DFT results

Q: What does HSE06@PBE give for triclinic BiSb3Se3Te3 in P1, #1 (remark: doubtful: the step to a band edge, which was taken from another method's bands, may not hold here)?
A: The calculated gap between filled and empty levels is 0.042 eV.

Q: What does DFT (LDA) give for the zincblende InSb(110) surface in F-43m, #216 (14.1 Å film)?
A: The ionization energy is 4.73 eV.
In experiments on it, the ionisation energy is 4.84 eV (single crystal, (110) face, 1x1 surface).

Task: estimate the DFT (PBEsol) result for a neutral Te vacancy (site 1 of 3) in GeSc2SeTe3 in Imm2 (35-atom cell, from the pure elements).
Answer: formation energy 2.04 eV

Task: estimate the DFT (PBEsol) result for a (100) thin film of Pt2GeSi (about 7 Å thick ({110} on the underlying tetragonal axes), with Ta for the outermost Ge).
Answer: mean distance to the nearest neighbour 2.478 Å, height between the outermost atoms 4.961 Å and distance from a replaced site to the nearest atom of the rest of the film 2.485 Å

Task: estimate the DFT (PBE) result for the (111) surface of L12 FePd3 in Pm-3m (8.8 Å film).
Answer: density of states within about 0.2 eV of the Fermi level 0.820 states/eV per atom, spin polarisation near the Fermi level -47.96 % and largest spin moment on one atom 3.319 μB

Task: estimate the MACE-MPA-0+D3(BJ) (machine-learned potential) result for Sb2Te3 in Pnma.
Answer: volume 32.4 Å³ per atom
Measurements on Sb2Te3 (R-3m) find a volume of 31.97 Å³/atom (302 K, diffraction).

Task: estimate the vdW-DF-C09 result for a neutral Mo-on-Ta antisite in TaMoSe2Te2 in P-6m2 (24-atom cell) (remark: doubtful).
Answer: density of states within about 0.4 eV of the Fermi level 0.415 states/eV per atom

Task: estimate the DFT (PBEsol) result for a neutral Ga monovacancy (V_Ga) (site 1 of 2) in triclinic InGa2Al3N6 in P1, #1 (24-atom cell) (remark: doubtful: the cell isn't fully relaxed).
Answer: net spin moment of the cell 2.984 μB and largest spin moment on one atom 0.464 μB

Task: estimate the DFT (PBEsol) result for the cubic NdB6(110) surface in Pm-3m, #221 (5.8 Å film).
Answer: work function 5.02 eV
Experimentally, it has a work function of 3.16 eV (single crystal, (110) face, 295 K, photoemission).

Task: estimate the hybrid DFT (HSE06) result for the monoclinic Bi3SbSeTe5(010) surface in Cm, #8 (8.6 Å film).
Answer: calculated band gap 0.78 eV

Task: estimate the DFT (PBEsol) result for orthorhombic Ta2CSe in Imm2, #44.
Answer: transverse speed of sound in a polycrystal 3.358 km/s and elastic Debye temperature 457.7 K

Q: What does DFT (PBE) give for the orthorhombic W2GeSi3(001) surface in Imma, #74 (12.0 Å film)?
A: The mean distance to the nearest neighbour is 2.582 Å, the distance between the film's outermost nuclei is 11.22 Å and the shortest distance between two atoms is 2.466 Å.

Task: estimate the PW91 result for the orthorhombic PtSi(001) surface (9.0 Å film).
Answer: work function 4.74 eV
In experiments on PtSi (Pnma), the work function is 5.4 eV (300 K).

Task: estimate the DFT (PBE) result for trigonal CrMoN2 in P-3m1, #164.
Answer: density of states within about 0.4 eV of the Fermi level 0.678 states/eV per atom

Task: estimate the DFT (r2SCAN) result for a sheet of Sn2S3Se in Cm (2 layers) (remark: doubtful).
Answer: electron affinity 5.13 eV

Task: estimate the DFT (LDA) result for the neutral F interstitial (F_i) in monoclinic W2Mo2Te5SSe2 in Cm, #8 (24-atom cell, from the pure elements) (remark: doubtful: it includes the strain energy of another functional's geometry).
Answer: formation energy -1.90 eV

Task: estimate the DFT (PBE) result for a neutral Ga monovacancy (V_Ga) in rocksalt GaN (32-atom cell) (remark: doubtful: the moment doesn't fit the electron count, so bands are partly filled on this k-mesh).
Answer: net spin moment of the cell 1.283 μB and largest spin moment on one atom 0.084 μB

Task: estimate the MACE-MPA-0 (machine-learned potential) result for orthorhombic Co2Ni2Cu in Immm, #71.
Answer: lowest optical phonon at the zone centre (negative if imaginary) 117.3 cm⁻¹

Task: estimate the HSE06@PBE result for an atomically thin sheet of monoclinic WMo2S6 in Cm, #8 (1 layer).
Answer: ionization energy 5.99 eV

Q: What does DFT (PBE) give for the orthorhombic BaSrPt2Sb6(110) surface in Amm2, #38 (10.6 Å film) (remark: doubtful)?
A: The density of states within about 0.2 eV of the Fermi level is 0.464 states/eV per atom.

Task: estimate the DFT (PBEsol) result for monoclinic InGa4N5 in C2/m, #12.
Answer: lattice constant a 5.277 Å, lattice constant b 3.048 Å, lattice constant c 12.61 Å, density 7.670 g/cm³, mean distance to the nearest neighbour 2.140 Å and mean distance from Ga to its 6 nearest neighbours 2.130 Å

Task: estimate the DFT (PBE) result for TaSi2 in P3112.
Answer: lattice constant a 4.808 Å and lattice constant c 6.595 Å

Q: What does DFT (PBEsol) give for the (110) surface of VAu4 in I4/m (9.2 Å film)?
A: The work function is 4.91 eV.

Task: estimate the revTPSS result for a Sb-for-Ge substitution (Sb_Ge) in tetragonal WGeSi in I4mm, #107 (20% Sb).
Answer: density of states within about 0.4 eV of the Fermi level 0.216 states/eV per atom

Task: estimate the DFT (PBE) result for monoclinic NiPt2Fe3 in C2/m, #12.
Answer: volume 13.3 Å³ per atom

Q: What does HSE03 give for monoclinic Al12SbP3As8 in Cm, #8 (remark: doubtful: it includes the strain energy of another functional's geometry)?
A: The energy of mixing from Al3PAs2 and Al3SbAs2 in the Imm2 structure is 6.527 meV/atom.

Task: estimate the DFT (PBE) result for rhombohedral Sc2In2Al3GaO12 in R3, #146 (remark: doubtful).
Answer: hole mass (harmonic mean over directions) 3.085 m_e

Q: What does DFT (PBEsol) give for Sn substituting for As (next to 1 Al and 3 Ga) in Ga2AlAs3 in Imm2 (under +0.75% of biaxial strain in the (001) plane, 1 in 15)?
A: The lattice constant a is 4.044 Å, the lattice constant b is 12.12 Å, the mean distance from the doped site to its 4 nearest neighbours is 2.585 Å and the change in volume per atom is 1.295 %.

Q: What does DFT (r2SCAN) give for Sn substituting for Bi (site 2 of 2) in YScPt2Bi2 in P-4m2 (1 in 8)?
A: The calculated gap between filled and empty levels is 0.000 eV.

Task: estimate the DFT (PBEsol) result for a P-for-S substitution (P_S) in tetragonal PtS in P42/mmc, #131 (25% P).
Answer: calculated widest gap near the Fermi level 0.617 eV and calculated gap between filled and empty levels 0.000 eV
Experiment gives undoped PtS (P42/mmc) an optical gap of 1.4 eV (at an unstated temperature, by diffuse reflectance).

Q: What does DFT (r2SCAN) give for a B-for-C substitution (B_C) (next to 1 Si) in hexagonal PbSi2C3 in P63mc, #186 (1 in 18)?
A: The calculated gap between filled and empty levels is 0.000 eV.

Task: estimate the DFT (PBE) result for the B2 NiAl(110) surface in Pm-3m, #221 (16.4 Å film).
Answer: mean distance to the nearest neighbour 2.479 Å, distance between the film's outermost nuclei 14.47 Å and shortest distance between two atoms 2.420 Å